In experiments on O6Sb2W (P-1), the band gap is 2.38 eV (nanostructure, UV-vis absorption edge of a suspension). When monoclinic O6Sb2W in P2_1/c, No. 14 is calculated with r²SCANh, the theoretical band gap is 1.33 eV.